Computed values

As measured, unstrained CaAgAs (P-62m) has a volume of 21.32 Å³/atom (diffraction). We ran DFT-PBE on hexagonal CaAgAs (space group P-62m) (biaxially strained by +0.8% in the (0001) plane) and found that its atomic volume is 22.1 Å3/atom. When tetragonal CoV2O4 (space group I41/amd) is calculated with PBE+U, the heat of formation is -2.23 eV/atom. We ran DFT-PBEsol on tetragonal KLaRu2O6 (space group I-42m) (under biaxial strain of +1.5% in the (001) plane, other dimensions fixed) and found that its average DOS within approximately ±0.2 eV of the Fermi level is 0.684 states/eV per atom, its near-EF spin polarization is -16.53 % and its maximum local spin moment is 0.983 μ_B. When tetragonal WGeO4 (space group P4/mmm) is calculated with DFT (LDA), the heat of formation is -1.91 eV/atom.